Calculations on NiAs-type barium oxide [No. 194] (starting from the P63/mmc structure) with LDA yield an energy relative to the rocksalt structure of -9.59 meV/atom. Calculations on IrSb2 [Fm-3m] with MACE-MPA-0 (machine-learned potential) (remark: without LO-TO splitting) yield a top optical phonon of 138 cm⁻¹. Calculations on tetragonal MgSb<sub>2</sub> [No. 98] with HSE06 yield a volume of 31.0 Å³ per atom. With r2SCAN, we obtain for rhombohedral Al<sub>2</sub>In<sub>2</sub>PAs<sub>3</sub> [No. 160] (remark: without LO-TO splitting) a top optical phonon of 423 cm⁻¹. In the lab, Li2O (antifluorite, Fm-3m) shows a highest zone-centre phonon of 520 cm⁻¹ (powder, Raman spectroscopy). Calculations on orthorhombic lithium oxide (Li<sub>2</sub>O) [No. 62] with PBEsol (remark: without LO-TO splitting) yield a top optical phonon of 670 cm⁻¹. With HSE06+D3(BJ), we obtain for monoclinic Si<sub>3</sub>GeS<sub>4</sub> [No. 8] a volume of 21.7 Å³ per atom. Calculations on cubic IrPbRbH<sub>6</sub> [No. 216] with r2SCAN yield a volume of 13.6 Å³ per atom. Calculations on hexagonal Nb<sub>4</sub>B<sub>2</sub>SnTe [No. 187] (ε = +2.4% along [11-20], all other strain components zero) with r2SCAN yield a mean distance to the nearest neighbour of 2.446 Å, a shortest distance from B to its first shell of neighbours of 2.281 Å and a longest distance from B to its first shell of neighbours of 2.312 Å. Calculations on rhombohedral Al<sub>3</sub>ZnSc<sub>2</sub> [No. 166] with PET-MAD-S 1.6 (machine-learned potential) yield a lowest optical phonon at the zone centre (negative if imaginary) of 142.0 cm⁻¹. With HSE06, we obtain for rhombohedral Fe<sub>3</sub>VO<sub>6</sub> [No. 146] (remark: not the ground state; doubtful) a net moment of 1.30 μB per atom. With PBEsol, we obtain for cubic AlBeB [No. 216] a density of states within about 0.2 eV of the Fermi level of 0.038 states/eV per atom. Experiment gives Al2O3 (α, R-3c) a band gap of 8.8 eV (direct). Calculations on Al2O3 [C2/m] with PBE0 yield a computed band gap of 7.28 eV.